Simulation summary

cubic Zn₁₁Ni₂ (I4̄3m, no. 217) / PBEsol / mean atomic volume: 13.0 Å3/atom; vs experiment: volume = 13.65 Å³/atom (diffraction)